crystal & space group & system & theory & remark & result & experimental value \\
\hline
BaAu₂O₄ & I4₁/a & ε_[001] = -1.2%, uniaxial & r²SCAN & - & mean transverse strain 0.542 % & - \\
ordered Ga₀.₅Al₀.₅BN₂ & R3m & - & PBEsol & - & elastic constant C13 107.9 GPa; elastic constant C33 678.2 GPa; elastic constant C44 114.8 GPa; Poisson's ratio (Hill average) 0.272; Vickers hardness (empirical estimate) 20.45 GPa; longitudinal speed of sound in a polycrystal 9.995 km/s & - \\
Mo₂Cu & I4/mmm & - & PET-MAD-S 1.6 (machine-learned potential) & - & lowest optical phonon at the zone centre (negative if imaginary) 172.2 cm⁻¹ & - \\
Ga₂AlB₂N₅ & Cm & - & PBEsol & - & calculated band gap 2.43 eV & - \\
MgPb₂SnTe₂S₂ & P2/m & - & PBEsol & - & bulk modulus 52 GPa & - \\
InPd₂Cu & Fm3̄m & - & PBEsol & - & volume 15.0 Å³/atom & - \\
Fr₂KYI₆ & Fm3̄m & - & r²SCAN+SOC & - & volume 51.2 Å³/atom & - \\
InSbSeTe₂ & C2/m & uniaxial [010] strain of +3%, laterally clamped & BEEF-vdW & - & energy relative to the unstrained cell 4.597 meV/atom; uniaxial stress, positive in tension 1.448 GPa & - \\
ZrNi₆Al & P4/mmm & +3% biaxial strain in (110), no Poisson relaxation & r²SCAN & - & lowest optical phonon at the zone centre (negative if imaginary) 125.2 cm⁻¹ & - \\
BaCN₂ & R3̄m & (0001) biaxial strain, ε = -0.5% & r²SCAN & - & energy relative to the unstrained cell 0.330 meV/atom; mean in-plane stress, positive in tension -0.358 GPa & - \\
Co2NiAl3 & C2/m & -4.5% biaxial strain in the (001) plane & HSE06 & - & calculated band gap 0.00 eV & - \\
Ir₂Rh₂Cu & Cm & - & r²SCAN+D3(BJ) & - & density of states within about 0.4 eV of the Fermi level 0.990 states/eV per atom & - \\
Zr₃NbSi₂C₂ & P3m1 & - & PET-OMat-S (machine-learned potential) & - & volume 15.7 Å³/atom & - \\
ordered Cd₀.₅Zn₀.₅SnAs₂ & I4̄ & - & MACE-MPA-0 (machine-learned potential) & - & lowest optical phonon at the zone centre (negative if imaginary) 45.73 cm⁻¹ & - \\
CdBiS₂Br & C2/m & - & r²SCAN & - & mean electronic relative permittivity 7.383; long-wavelength refractive index (mean over directions) 2.717 & - \\
MgGa2Se4 & P-42m & - & LDA & - & lowest optical phonon at the zone centre (negative if imaginary) 74.42 cm⁻¹ & - \\
ordered Mg₀.₂₅Hg₀.₇₅S₀.₂₅Se₀.₅Te₀.₂₅ & Cm & (100) biaxial strain, ε = -2.4% & r²SCAN & - & energy relative to the unstrained cell 8.352 meV/atom; mean in-plane stress, positive in tension -1.912 GPa & - \\
ordered Zr₀.₅Ti₀.₅N & P3̄m1 & - & PBEsol & - & phonon-limited resistivity at 300 K 18.8 μΩ cm & - \\
SnGe & R-3m & at 2 GPa & HSE06 & - & calculated band gap 0.00 eV & - \\
SnSb₂Te₄ & R3̄m & (0001) biaxial strain, ε = -1.2% & HSE06 & - & calculated smallest direct gap 0.576 eV & - \\
K₂IClF₂ & I4mm & - & HSE06 & - & volume 26.2 Å³/atom & - \\
KZrF₅ & Immm & - & LDA & doubtful: it includes the strain energy of another functional's geometry & energy of formation -3.69 eV/atom & - \\
wolframite-type ScNbO4 & P2/c & +1% uniaxial strain along [001] & HSE06 & - & calculated band gap 5.17 eV & ScNbO4 (P2/c): optical gap = 4.8 eV (from a fit with excitons, not a Tauc plot, at room temperature, by diffuse reflectance, on a powder) \\
RhNiCuGa & F-43m & - & HSE06 & - & lowest optical phonon at the zone centre (negative if imaginary) 189.3 cm⁻¹ & - \\